Computed values

BaTi2InO6 [Cm] was studied in r2SCAN, where its cell volume per atom equals 15.8 A^3/atom.
When CClN (Pmmn) is measured, the volume is 21.63 Å³/atom (diffraction). CClN [I4mm, no. 107] was studied in SevenNet-0+D3(BJ) (machine-learned potential), where its cell volume per atom equals 23.9 A^3/atom.